- Li2MgPb (P63/mmc): MACE-MPA-0 (machine-learned potential) shear modulus (VRH average) 18.28 GPa, E$_{VRH}$ 45.27 GPa, C11 64.78 GPa, C12 26.73 GPa, C13 5.16 GPa, C33 59.40 GPa
- LaBi2FeO6 (R3), at 15 GPa: PBE0 magnetization M 0.50 μB per atom
- Co$_{7}$NiP$_{4}$ (Pm, monoclinic): PBE E$_{form}$ -0.55 eV/atom
- Sc2AlGaN4 (P-1), P-1 order with 60% unlike pairs: PBEsol (remark: doubtful: it includes the strain energy of another functional's geometry) E$_{form}$ -1.34 eV/atom
- delafossite CuTaN$_{2}$, -1.2% biaxial strain in the (0001) plane: PBEsol V/N 12.0 A^3/atom; vs measured: unstrained CuTaN2 (R-3m): volume = 12.38 Å³/atom (293 K, diffraction)
- GeSe, sheet, +2% biaxial strain in its plane: PBEsol E$_{vac}$ − E$_{CBM}$ 3.57 eV
- YTaSe4 (P-6m2): r2SCAN+rVV10 density of electronic states g(E) within roughly 0.2 eV on either side of the Fermi level 1.065 states/eV per atom
- ordered GaTe$_{0.5}$Se$_{0.5}$ (R3m, rhombohedral): PET-OMat-S+D3(BJ) (machine-learned potential) V/N 27.0 A^3/atom
- alpha-Ga$_{2}$O$_{3}$, +0.75% uniaxial strain along [1-100]: GFN1-xTB (tight binding) V/N 10.4 A^3/atom; vs measured: unstrained Ga2O3 (C2/m): volume = 10.44 Å³/atom (273 K, diffraction)
- cubic perovskite CaVO$_{3}$: PBE+U density of electronic states g(E) within roughly 0.2 eV on either side of the Fermi level 0.272 states/eV per atom, spin polarization near E$_{F}$ 100 %, highest spin moment of any atom 1.111 Bohr magnetons
- BeCd$_{3}$S$_{2}$Se$_{2}$ (P3m1, trigonal), +1% biaxial strain in the (11-20) plane, other dimensions held: HSE06@PBE calculated min. direct gap 1.701 eV
- Gd$_{3}$RuO$_{7}$ (Cmcm, orthorhombic): PBE+U highest spin moment of any atom 6.840 Bohr magnetons
- WP2 (C2/m), -1.2% uniaxial strain along [001]: r2SCAN first-shell W bond distance (max.) 3.203 Å, mean lateral strain ε$_{lat}$ 0.394 %
- monoclinic NaNiO$_{2}$: PBE (remark: not the ground state) calculated band gap 0.18 eV
- MgZnSe2 (P3m1): SevenNet-0 (machine-learned potential) V/N 25.3 A^3/atom
- TiSTe, sheet, +2% biaxial strain in its plane: PBEsol (remark: doubtful) density of electronic states g(E) within roughly 0.2 eV on either side of the Fermi level 0.373 states/eV per atom